Calculated properties

formula, symmetry, system, method, remark, result, expt.
Ni2SrSi2, "I4/mmm, no. 139", -, "r2SCAN, for the best-conducting or the mean polarisation", -, energy of the lowest-lying plasmon mode for the most conducting or the mean polarization 15.16 eV, -
Ag4EuSb2, "R-3m, no. 166", -, r2SCAN, -, volume 22.8 A^3/atom, "volume 22.72 Å³/atom (295 K, diffraction)"
schafarzikite-type MnSb2O4, -, -, HSE06, -, computed smallest valence-to-conduction band separation at the same k-point 2.63 eV, band gap 2.65 eV (optical band gap)
PbRb2O3, "Cmc21, no. 36", -, r2SCAN, -, electron band mass 0.49 m0, -
cesium zinc phosphate (CsZnPO4), "Pnma, no. 62", -, "r2SCAN+rVV10 with independent particles and HSE06's gap, at 589 nm", -, birefringence at 589 nm (if below the direct band gap) 0.013; index of refraction at λ = 589 nm (if hν is below the direct bandgap) 1.63, -
Cd4N2Te, R3, -, "r2SCAN with independent particles and r2SCAN's gap, where absorption reaches 1 per μm", "by direct transitions alone, 0.21 eV above the indirect gap", absorption onset (α = 1 μm⁻¹) 0.83 eV, -
La2CaGeCl4, "P-3m1, no. 164", -, "an optimally tuned hybrid (PBE-based, with a spin-orbit correction)", -, computed direct–fundamental bandgap difference (optimally tuned hybrid functional) 0.13 eV, -
NaAsS2, "P21/c, no. 14", -, r2SCAN+rVV10, -, computed smallest valence-to-conduction band separation at the same k-point 1.66 eV, band gap 2.23 eV
TaZrTe6, "P21/m, no. 11", -, "r2SCAN+rVV10, from the Fermi surface", -, ⟨ωp⟩ 4.10 eV, -
Mo2PoO8, "P-3m1, no. 164", -, r2SCAN+D4, -, computed E_gap 3.89 eV, -
TcHf2H, "I-4m2, no. 119", -, linear response in PBEsol, -, electron-phonon coupling constant 0.46, -
GaLa3O6, "Cmc21, no. 36", -, HSE06, -, clamped-ion dielectric permittivity ε(∞) 3.78; wavenumber of the lowest optical phonon at the Γ point 66 cm⁻¹; max. Gamma-point phonon frequency (incl. LO/TO splitting) 651 cm⁻¹, -
Hg3La, "P63/mmc, no. 194", -, r2SCAN, -, volume 26.0 A^3/atom, -
calcium thiocyanate (Ca(SCN)2), "C2/c, no. 15", -, HSE06, -, computed smallest valence-to-conduction band separation at the same k-point 4.76 eV, -
CsGaS3, P-1, temperature: 300, "Boltzmann equation in PET-MAD, on a structure that the potential relaxed and DFT didn't", -, "Tr(κL)/3 at 300 K (BTE, ML interatomic potential) 0.58 W m-1 K-1; MLIP-BTE lattice thermal conductivity κL in the best-conducting direction at 300 K 1.08 W m-1 K-1; lowest principal lattice thermal conductivity (LTC) at 300 K from a phonon BTE calculation with a machine learning potential (MLP) 0.29 W m-1 K-1; lattice thermal conductivity anisotropy ratio κ_max/κ_min at 300 K (BTE, machine-learned potential) 3.73; average lattice thermal conductivity without isotope scattering at 300 K from the Boltzmann transport equation with a machine-learned interatomic potential 0.59 W m-1 K-1; mean frequency-normalised phonon linewidth at 300 K from MLIP-based Boltzmann transport 6.2 %", -
PdZrAs, "Pnma, no. 62", -, r2SCAN, -, density 8.79 g cm⁻³; E_hull (compound itself excluded from the hull) 34 meV/atom; atomisation energy per atom 5.22 eV atom⁻¹; DOS(EF) 0.46 per eV per atom, -
InCa2SbSe4, "Cmmm, no. 65", -, rev-vdW-DF2, -, formation enthalpy -1.21 eV atom⁻¹, -
B33 nitinol, "Cmcm, no. 63", -, r2SCAN, -, total magnetic moment per atom 0.00 μB/atom, -
LuBi(PO4)2, P3221, -, "r2SCAN, of the electrons alone, at long wavelengths", -, real part of the refractive index 1.788; refractive index anisotropy (Δn) 0.083, -
LuLaPbS4, "Pnma, no. 62", -, r2SCAN, -, clamped-ion dielectric permittivity ε(∞) 7.28; wavenumber of the lowest optical phonon at the Γ point 25 cm⁻¹; max. Gamma-point phonon frequency (incl. LO/TO splitting) 308 cm⁻¹; average frequency of the IR-active modes 48 cm⁻¹, -
AlBe4Pt, "F-43m, no. 216", -, r2SCAN, -, density 7.24 g cm⁻³; E_hull (compound itself excluded from the hull) 14 meV/atom; atomisation energy per atom 4.55 eV atom⁻¹; DOS(EF) 0.17 per eV per atom, -
Pb2TeO5, "C2/c, no. 15", -, HSE06, -, computed E_gap 3.46 eV, -
AlGaNa2Si2, "P-6m2, no. 187", -, "PET-MAD, harmonic (on a structure that the potential relaxed and DFT didn't)", -, "lowest zone-center optical phonon frequency (MLIP, imaginary shown as negative) 67 cm⁻¹; ML-potential frequency of the top Gamma-point phonon excluding the LO shift 494 cm⁻¹; phonon ω_min over cell-doubling q (ML potential, < 0 if imaginary) 38 cm⁻¹; largest imaginary phonon frequency from a machine-learning potential (given as negative, 0 if none) 0 cm⁻¹; maximum phonon frequency (machine-learning potential) 496 cm⁻¹; average phonon frequency from a machine-learning interatomic potential 203 cm⁻¹", -
TaCuLi2S4, "P-42m, no. 111", -, r2SCAN, -, computed EP at the smallest direct gap 0.46 eV, -